At the DFT-r2SCAN level, B1 Co4 Gd1 (space group P6/mmm) shows a rigidity modulus of 74 GPa and a Young modulus of 192 GPa.
At the DFT-r2SCAN level, hexagonal lanthanum trihydroxide shows a rigidity modulus of 20 GPa and a Young modulus of 54 GPa.
At the DFT-r2SCAN level, F6 Hg1 Mg2 (space group P3̄1m) shows a rigidity modulus of 28 GPa and a Young modulus of 76 GPa.
According to DFT-r2SCAN, O10 Sr1 V4 (space group P1̄) has a rigidity modulus of 46 GPa and a Young modulus of 121 GPa.
At the DFT-r2SCAN level, Ga1 Ge1 Mn1 (space group P4/nmm) shows a rigidity modulus of 43 GPa and a Young modulus of 108 GPa.
According to DFT-PBEsol, Ca1 Ge2 Mn2 (space group I4/mmm) has a rigidity modulus of 59 GPa and a Young modulus of 145 GPa.
According to DFT-r2SCAN, Ag7 Pt4 (space group Cm) has a rigidity modulus of 45 GPa and a Young modulus of 122 GPa.
At the r²SCAN+rVV10 level, Hg4 S1 Se3 (space group P3₂21) shows a rigidity modulus of 14 GPa and a Young modulus of 35 GPa.
At the DFT-r2SCAN level, Ge1 Ni8 Si7 (space group P1̄) shows a rigidity modulus of 86.8 GPa and a Young modulus of 224 GPa.
According to DFT-r2SCAN, HfRuGa (space group P-62m) has a rigidity modulus of 106 GPa and a Young modulus of 268 GPa.
At the DFT-r2SCAN level, As2 Cs2 Si1 (space group Ibam) shows a rigidity modulus of 7 GPa and a Young modulus of 20 GPa.
At the DFT-r2SCAN level, magnesium tellurite (space group Pbca) shows a rigidity modulus of 32 GPa and a Young modulus of 80 GPa.
At the DFT-r2SCAN level, CaCu3Ti4O12 (space group Im-3) shows a rigidity modulus of 123 GPa and a Young modulus of 312 GPa. Experiment gives it a Young's modulus of 256 GPa (powder, instrumented indentation).
According to DFT-r2SCAN, thallium tetrafluoroaluminate (space group C2/c) has a rigidity modulus of 30 GPa and a Young modulus of 76 GPa.
According to DFT-r2SCAN, Co1 Ga1 Mn1 (space group P3̄m1) has a rigidity modulus of 64 GPa and a Young modulus of 165 GPa.
According to DFT-r2SCAN, Ca3Pd4Ge4 (space group Immm) has a rigidity modulus of 44 GPa and a Young modulus of 114 GPa.